With Tersoff (force field), we obtain for CSi2 in C2/m an atomic volume of 13 Å^3/atom. With SevenNet-0 (machine-learned potential), we obtain for SnGe3O8 in C2/m, monoclinic an atomic volume of 10 Å^3/atom. Calculations on HgCdTe2 in P3m1, trigonal with DFT (PBEsol) yield an atomic volume of 35 Å^3/atom. Calculations on defect chalcopyrite cadmium indium selenide with SevenNet-l3i5 (machine-learned potential) yield an atomic volume of 30 Å^3/atom. With DFT (PBEsol), we obtain for SrSiN2 in Cmce an atomic volume of 14 Å^3/atom. In the lab, SrSiN2 (P21/c) shows a volume of 13.71 Å³/atom (150 K, diffraction). Calculations on L10 iron palladium with MACE-MPA-0 (machine-learned potential) yield an atomic volume of 14 Å^3/atom. Calculations on cubic BaTiO3 in Pm-3m with DFT (PBE) yield an atomic volume of 13 Å^3/atom. Measurements on it find a volume of 12.87 Å³/atom (diffraction). Calculations on Pb4Tl3CsBr12 in Pm, monoclinic with DFT (PBE) yield an atomic volume of 38 Å^3/atom.